compound  space group  method  calculated energy gap [eV]  experimental value
lanthanum diselenide  P2_1/c  HSE06 hybrid DFT  0.76  LaSe2 (P21/c): band gap 1.06 eV (film, optical transmission)
Bi2Cu4Sc3O6  P-3m1  r2SCAN meta-GGA  0.00  -
Ca16La7Sb8AsO48  P1  r2SCANh  4.58  -
CsNaLiAlO3  C2/m  PBE0  5.51  -